When InSb<sub>3</sub>S<sub>2</sub>Te<sub>4</sub> in #1 is calculated with r2SCAN+D3(BJ), the effective mass of electrons is 0.35 m₀. Experimentally, ZrMo2O8 (C2/c) has a volume of 13.00 Å³/atom (diffraction). When ZrMo2O8 in C2/c is calculated with DFT-r2SCAN, the average volume per atom is 13.1 A^3/atom. We ran DFT-HSE06 on LaScV<sub>2</sub>O<sub>8</sub> (lanthanum scandium vanadium oxide) in #119 and found that its Hill-averaged shear modulus G<sub>H</sub> is 43.60 GPa, its Hill Young's modulus E<sub>H</sub> is 117.5 GPa, its mixing energy relative to LaVO<sub>4</sub> and ScVO<sub>4</sub> in the I41/amd structure is 63.61 meV per atom, its ν<sub>H</sub> is 0.348, its longitudinal acoustic velocity (polycrystalline average) is 6.617 km s⁻¹ and its polycrystalline transverse sound velocity is 3.198 km s⁻¹. When Si incorporated on the Al sublattice in Ti-Ir-Ni-Al compound Ti<sub>3</sub>Ir<sub>2</sub>NiAl<sub>3</sub> in #189 (1 in 9) is calculated with DFT-PBEsol, the DOS near E<sub>F</sub> (about ±0.4 eV) is 0.458 states/eV per atom. When Mo incorporated on the Bi sublattice in BiNiLaBaO<sub>6</sub> in #8 (1 in 4) is calculated with LDA+U (remark: doubtful: the moment doesn't fit the electron count, so bands are partly filled on this k-mesh), the net spin magnetization integrated over the cell is 7.143 μB and the maximum spin magnetic moment on a single atom is 1.713 μB. We ran DFT (LDA) on As incorporated on the S sublattice in LaSAt in #166 (1 in 8) (remark: doubtful: it includes the strain energy of another functional's geometry) and found that its ΔE<sub>sub</sub> is 3.44 eV. We ran PET-OMat-S (machine-learned potential) on Y incorporated on the Bi sublattice (site 1 of 2) in rhombohedral barium bismuthate in #148 (1 in 6) and found that its ΔE<sub>sub</sub> is -6.03 eV. We ran SevenNet-0+D3(BJ) (machine-learned potential) on a neutral Sc vacancy in ScGa2AlN4 in Cmmm (32-atom cell, from the pure elements) and found that its formation energy is 8.42 eV.